Calculated properties

osbornite (TiN); HSE06+D3; bulk modulus 338 GPa; vs experiment: bulk modulus 277 GPa
K2WO4 (No. 12); rev-vdW-DF2; volume 18.3 Å³/atom; vs experiment: volume 18.36 Å³/atom (diffraction)
ScNi2 (Fd-3m); AM05; spin moment of Sc 0.00 μB; spin moment of Ni 0.00 μB
PtSe2 (No. 164); r²SCAN; lattice constant a 3.717 Å; lattice constant c 5.831 Å; vs experiment: a = 3.724, c = 5.062 Å (trigonal, C6)
γ-CuBr (F-43m), on the r2SCAN+D4 structure; r²SCAN (remark: of the electrons alone, at long wavelengths); refractive index 2.26; birefringence 0.000; vs experiment: refractive index 2.116 (at 589 nm, 298 K)
Na2Ti3O7 (No. 11); r²SCAN+rVV10; volume 11.9 Å³/atom; vs experiment: volume 12.16 Å³/atom (diffraction)
cubic BAs (F-43m); GGA-PBE; isotropic shear modulus 126 GPa; isotropic Young's modulus 286 GPa; isotropic Poisson's ratio 0.138; elastic constant C11 267 GPa; elastic constant C12 63.8 GPa; elastic constant C13 63.8 GPa; vs experiment: shear modulus 128 GPa (zincblende, single crystal, averaged), Young's modulus 388 GPa (cubic, single crystal), Poisson's ratio 0.22 (cubic), C11 291 GPa (single crystal, 295 K, picosecond interferometry), C12 79.5 GPa (cubic, single crystal, 298 K)
LiNb3O8 (No. 14); r²SCAN+D3; lattice constant a 7.453 Å; lattice constant b 5.006 Å; lattice constant c 15.260 Å; cell angle β 107.39 degrees; vs experiment: a = 7.459, b = 5.034, c = 15.27 Å (crystal structure determination, on the paper's own axes)
NbS2Cl2 (No. 12); GGA-PBEsol; formation energy -1.13 eV/atom
alpha-Dy; vdW-DF2 (remark: 4f moments left out); spin moment of Dy 0.00 μB; vs experiment: ordered moment 9.5 μB (hexagonal, for Dy, neutron diffraction)
Mn2Mo3O8 (No. 186); vdW-DF3-opt2; formation energy -1.97 eV/atom
orthorhombic perovskite AgNbO3 (No. 57); HSE; volume 12.3 Å³/atom; vs experiment: volume 12.15 Å³/atom (292 K, diffraction)